DFT results

r2SCAN gives ReSi₄W₇ in #123 a net magnetization of 0.00 μB/atom.

r2SCAN predicts that Ba₂HfO₆Sn in #225 has a net magnetization of 0.00 μB/atom.

r²SCAN+U gives CuTa16Mo7O48 in C2/m (remark: the magnetic order is undecided) a net magnetization of 0.00 μB/atom.

r2SCAN gives GeLa₄N₂ in #63 a net magnetization of 0.00 μB/atom.

HSE06 predicts that P₂S₉Si₆ in #5 has a net magnetization of 0.00 μB/atom.

HSEsol predicts that BiLa₃O₆ in #148 has a net magnetization of 0.00 μB/atom.

r2SCAN predicts that CuIn₂PS₂ in #119 has a net magnetization of 0.00 μB/atom.

r²SCAN+rVV10 gives AgCs₂I₃ in #62 a net magnetization of 0.00 μB/atom.

r²SCAN+rVV10 gives Ba₂Li₆SrTe₆ in #148 a net magnetization of 0.00 μB/atom.

B3LYP predicts that CaCd11Zn11BeO24 in P1 has a net magnetization of 0.00 μB/atom.

r2SCAN predicts that Cs₄MgO₈PoRb₂V₂ in #164 has a net magnetization of 0.00 μB/atom.

r²SCAN+rVV10 gives AcSe₃Si in #14 a net magnetization of 0.00 μB/atom.

r2SCAN gives Au₁₇BC₁₈Zr₃₆ in #187 a net magnetization of 0.00 μB/atom.

r²SCAN+U gives CrMg₈Ni₁₅O₂₄ in #35 (remark: the magnetic order is undecided) a net magnetization of 0.04 μB/atom.

r2SCAN predicts that Hf₃Li₅N₆ in #157 has a net magnetization of 0.00 μB/atom.

r2SCAN predicts that tetragonal BaO₃Ti has a net magnetization of 0.00 μB/atom.

r2SCAN predicts that Dy₃Se₆Y in #146 (remark: 4f moments left out) has a net magnetization of 0.00 μB/atom.

r2SCAN gives NaO₃Ru in #163 a net magnetization of 0.00 μB/atom.

r2SCAN predicts that Bi2Ni2O7 in Fd-3m has a net magnetization of 0.00 μB/atom.

r²SCAN+rVV10 predicts that Sb₂Se₃ in #11 has a net magnetization of 0.00 μB/atom.

r²SCAN+rVV10 gives Ge₄K₂Ni₄Y in #139 a net magnetization of 0.00 μB/atom.

HSE06 predicts that Pb16HgZr15O48 in P1 has a net magnetization of 0.00 μB/atom.

r²SCAN+rVV10 predicts that Ag₂F₁₈Hg₂Ni in #147 has a net magnetization of 0.00 μB/atom.

r2SCAN predicts that Ir₂La₃ in #166 has a net magnetization of 0.00 μB/atom.

r2SCAN gives FeSi-type MnSi a net magnetization of 1.01 μB/atom. In experiments on it, the saturation moment per atom is 0.2 μB (cubic B20, single crystal, SQUID magnetometry).

r2SCAN predicts that CaGe₄O₉ in #150 has a net magnetization of 0.00 μB/atom.

HSE06 gives K2CaSnO4 in I-4 a net magnetization of 0.00 μB/atom.

HSE06 predicts that HgO in #152 has a net magnetization of 0.00 μB/atom.

r2SCAN gives Ta4SiB4 in Immm a net magnetization of 0.00 μB/atom.

r²SCAN+U+rVV10 predicts that CuNaO₂ in #63 has a net magnetization of 0.00 μB/atom.

r2SCAN gives In₂S₂Se in #164 a net magnetization of 0.00 μB/atom.

r2SCAN predicts that Sc3HfN in P63/mmc has a net magnetization of 0.00 μB/atom.